crystal; space group; case; observed; functional; result
Li3Ag2F5; Immm; +0.8% biaxial strain in the (001) plane; -; DFT (r2SCAN); direction-averaged hole mass mh (harmonic mean) 2.441 m_0
IrCoSi2; P21, #4; -; -; DFT (PBE); lowest q = 0 optical phonon frequency ν_opt (minus sign if imaginary) 104.0 cm-1
trigonal Se; P3121; -; shear modulus = 6.46 GPa (gray), Young's modulus = 24 GPa, C11 = 18.7 GPa (hexagonal, single crystal, 300 K), C12 = 6.6 GPa (single crystal), C13 = 26.2 GPa (hexagonal, single crystal, 300 K), C33 = 76.1 GPa (trigonal, single crystal, 298 K); PET-OMat-S (machine-learned potential); "Voigt–Reuss–Hill shear modulus 6.31 GPa; polycrystalline Young's modulus (Hill) 15.14 GPa; single-crystal elastic constant C11 8.32 GPa; single-crystal elastic constant C12 2.32 GPa; single-crystal elastic constant C13 5.61 GPa; single-crystal elastic constant C33 59.69 GPa"
ordered CdS0.5Te0.5; Cm, #8; -; -; r2SCAN+rVV10; direction-averaged hole mass mh (harmonic mean) 0.267 m_0
TaCo6In; P63/mmc, #194; -; -; DFT (PBE); formation energy from the elements 0.06 eV/atom
B20 CoSi; -; -; a = 4.447 Å (FeSi type (B20), X-ray diffraction), density = 6.592 g/cm³ (FeSi type, X-ray); DFT (PBE); "a 4.429 angstrom; ρ 6.652 g/cm3; average nearest-neighbour interatomic distance 2.316 angstrom; minimum distance from Si to its nearest neighbors 2.316 angstrom; first-shell Si bond distance (max.) 2.741 angstrom"
ordered W0.5Mo0.5Se3; Amm2, #38; -; -; vdW-DF-cx; formation energy from the elements 0.00 eV/atom
SrSnP; P4/nmm; -; -; DFT (PBE); formation energy from the elements -0.76 eV/atom
cubic ReO3; Pm-3m; +2% uniaxial strain along [001]; -; MACE-MPA-0 (machine-learned potential); lowest q = 0 optical phonon frequency ν_opt (minus sign if imaginary) 145.0 cm-1
ZnGeN2; R-3m; -; -; PET-OMAD-S (machine-learned potential); lowest q = 0 optical phonon frequency ν_opt (minus sign if imaginary) 102.6 cm-1
ZnSiAsSb; R3m, #160; -; -; DFT (PBE); "near-Fermi-level density of states (DOS, window half-width ≈ 0.2 eV) 0.339 states/eV per atom; Fermi-surface average of vF 4.321 10⁵ m/s"
WO3; P-421m; +2% biaxial strain in the (001) plane; unstrained WO3 (P21/c): band gap = 2.7 eV (indirect); DFT (LDA); calculated band gap 1.38 eV